[r2SCAN+rVV10] Ba2SrTi2O7 [I4mm]: cell volume per atom = 13.7 Å3/atom
[r²SCAN] Ta2Co [I4/mcm]: cell volume per atom = 15.3 Å3/atom; vs experiment: volume = 15.49 Å³/atom (diffraction)
[r²SCAN] Hf7Ta [P-6m2], no spin: cell volume per atom = 21.7 Å3/atom
[r²SCAN] LaYAu3 [P4/nmm]: cell volume per atom = 23.4 Å3/atom
[r²SCAN] Cu2HgGeTe2S2 [Fmm2]: cell volume per atom = 24.1 Å3/atom
[r2SCAN+rVV10] La2Ni2In [P4/mbm]: cell volume per atom = 22.1 Å3/atom
[r²SCAN] Zr2Zn2Al [Fdd2]: cell volume per atom = 18.0 Å3/atom
[r2SCAN0] Y16Al15RhO48 [P-1]: cell volume per atom = 10.1 Å3/atom
[r²SCAN] Mo11FeSi24 [C2]: cell volume per atom = 13.2 Å3/atom
[r2SCAN+rVV10] La4Bi3Br [I4/mmm]: cell volume per atom = 34.7 Å3/atom
[r²SCAN] CsC2N3 (caesium dicyanamide) [Pbcm]: cell volume per atom = 20.8 Å3/atom
[r²SCAN] ThPtGa [P-62m]: cell volume per atom = 21.2 Å3/atom
[HSE06] 3R-LaCuO2: cell volume per atom = 18.1 Å3/atom; vs experiment: volume = 18.10 Å³/atom (diffraction)
[r²SCAN] Rh6CuIn3Ga2 [Cmmm]: cell volume per atom = 14.9 Å3/atom
[r²SCAN] Fe2B7 [Pbam]: cell volume per atom = 7.2 Å3/atom
[HSE06] Fe2WO6 [P42/mnm]: cell volume per atom = 10.6 Å3/atom; vs experiment: Fe2WO6 (Pbcn): volume = 10.59 Å³/atom (diffraction)
[r²SCAN] CsHgBrCl2 [P4/mmm]: cell volume per atom = 31.9 Å3/atom
[r²SCAN] NbTe4 (niobium tetratelluride) [P4/mcc]: cell volume per atom = 30.2 Å3/atom; vs experiment: volume = 28.88 Å³/atom (diffraction)
[r²SCAN] Nb3P [P42/n]: cell volume per atom = 16.4 Å3/atom
[r2SCAN+U] V25O32 [P1]: cell volume per atom = 10.4 Å3/atom
[r²SCAN] La18Mn8GaSb36 [C2]: cell volume per atom = 29.6 Å3/atom
[HSEsol] Mg2SeS [P-4m2]: cell volume per atom = 24.1 Å3/atom
[r²SCAN] Hf2Mo2C3 [R-3m]: cell volume per atom = 12.4 Å3/atom
[HSE06] YCuAsO [P4/nmm]: cell volume per atom = 16.5 Å3/atom
[r2SCAN+rVV10] Cd8Te7Se [F-43m]: cell volume per atom = 33.8 Å3/atom
[r²SCAN] Ag2GaBSe4 [I-4]: cell volume per atom = 22.0 Å3/atom
[r2SCAN+rVV10] Y3Cu2Ga [Cmcm]: cell volume per atom = 22.0 Å3/atom
[r²SCAN] CaCuSb [P63/mmc]: cell volume per atom = 23.3 Å3/atom; vs experiment: volume = 23.29 Å³/atom (diffraction)
[r²SCAN] Mg2Ag3Ga3 [Pmmm]: cell volume per atom = 17.4 Å3/atom
[r²SCAN] RbBa23Sr8O32 [P4/mmm]: cell volume per atom = 20.3 Å3/atom
[r2SCAN+rVV10] GaZr3N4 [Pm-3m]: cell volume per atom = 11.8 Å3/atom
[r²SCAN] LuAgPb [P-62m]: cell volume per atom = 23.6 Å3/atom